Simulation summary

## La2Sc2InN5 (C2/m, monoclinic)
PET-OMat-S (machine-learned potential) results
arithmetic mean of the Voigt and Reuss shear moduli: 70.26 GPa
Hill-averaged Young's modulus: 178.7 GPa

## ordered In0.5Al0.5N (P3m1, trigonal), +1.5% [1-100] uniaxial strain
DFT-PBEsol results
minimum optical phonon frequency ω_min at the Γ point (imaginary modes negative): 142.7 cm^-1

## LuCuS2 (P3m1, trigonal)
DFT-PBEsol results
minimum optical phonon frequency ω_min at the Γ point (imaginary modes negative): 87.17 cm^-1

## pyrite-type palladium diarsenide
DFT (r2SCAN) results
volume: 18.2 Å3/atom
expt.: volume 17.87 Å³/atom (diffraction)